Computed values

* Au2Pd4MnMgN2 (#139): r²SCAN (remark: not the ground state) volume 13.9 Å³/atom
* Zr2CoSi2 (C2/m), -0.8% uniaxial strain along [010]: r²SCAN volume 15.8 Å³/atom
* BiCoTe (#31): r2SCAN+rVV10 volume 22.0 Å³/atom
* Al4Pt4VTa3 (#215): BEEF-vdW volume 18.3 Å³/atom
* L12 Rh3Nb, ε_biax = -2% in the (111) plane: HSE volume 13.8 Å³/atom; vs experimental value: unstrained Rh3Nb (Pm-3m): volume 14.34 Å³/atom (diffraction)
* InZn3Ba (#107): r2SCAN+SOC volume 23.9 Å³/atom
* ScGa4N5 (I4/m): r²SCAN volume 9.8 Å³/atom
* InBSb2 (P-4m2), +2% uniaxial strain along [100]: TM volume 25.2 Å³/atom
* As4S5 (P21/m), at 4 GPa: r2SCAN+D3(BJ) volume 21.6 Å³/atom; vs experimental value: As4S5 (P21/m) at ambient pressure: volume 25.17 Å³/atom (diffraction)
* ScYOSe2 (#129): HISS+SOC volume 20.5 Å³/atom
* GaNi2Si (#194): MACE-MPA-0 (machine-learned potential) volume 12.6 Å³/atom
* AlCuNi (#63), ε_biax = -2.4% in the (010) plane: PET-OMat-S (machine-learned potential) volume 11.7 Å³/atom
* AlGa2B3N2P4 (#8), ε_biax = +0.75% in the (001) plane: HSE volume 13.2 Å³/atom
* defect chalcopyrite Al2ZnTe4: GGA-PBEsol volume 29.9 Å³/atom
* Na2FrI2Br (#8): GGA-PBEsol volume 37.5 Å³/atom
* Ca2HFCl2 (#115): HSE12 volume 17.1 Å³/atom
* PtPd2Cu (Cmmm): MS-PBEl volume 14.0 Å³/atom
* Mg3Cu2ZnO6 (Pm): rVV10 volume 12.2 Å³/atom
* MgTe (Fm-3m): r²SCAN volume 26.3 Å³/atom; vs experimental value: MgTe (P63mc): volume 33.00 Å³/atom (diffraction)
* chalcopyrite ZnSnN2 (I-42d), -0.5% biaxial strain in the (001) plane: GGA-PBEsol volume 13.3 Å³/atom
* ZnCd2PbSe4 (#6): GGA-PBEsol volume 27.6 Å³/atom
* Tl2MgCaCl6 (#148): r²SCAN volume 27.0 Å³/atom
* Cu2NaPSe4 (#121): r2SCANh volume 22.3 Å³/atom
* Rh2LuCa (#65): r²SCAN volume 19.1 Å³/atom
* Cu2SbNS8 (#5): rVV10 volume 23.1 Å³/atom
* Ag2TeI6 (#148): HSE06+D3(BJ) volume 33.4 Å³/atom
* Al2AuNi (#160): PET-OMat-S (machine-learned potential) volume 15.1 Å³/atom
* MoTiW2Se8 (#156): r2SCAN+rVV10 volume 21.0 Å³/atom
* ZnSr2Te2F2 (#115): SevenNet-l3i5 (machine-learned potential) volume 24.8 Å³/atom
* Nb4MoSi (Cmmm): HISS volume 16.6 Å³/atom
* Zn3HgS2Te2 (#156): HSE volume 25.8 Å³/atom
* ScGaN2 (R-3m), -2% uniaxial strain along [0001]: WC volume 10.3 Å³/atom